With OFR2, we obtain for orthorhombic nickel monoaluminide [Pmmn] a volume per atom of 12 Å3/atom. As measured, NiAl (Pm-3m) has a volume of 11.96 Å³/atom (diffraction).
With GGA-PBEsol, we obtain for orthorhombic ZnHg$_{3}$S$_{2}$Te$_{2}$ [Pmm2] a volume per atom of 28 Å3/atom.
With HSE06 hybrid DFT, we obtain for rhombohedral ZnHg$_{4}$Se$_{2}$Te$_{3}$ [R3m] a volume per atom of 32 Å3/atom.
With GGA-PBEsol, we obtain for orthorhombic MoTaN$_{2}$ [Pmm2] a volume per atom of 10 Å3/atom.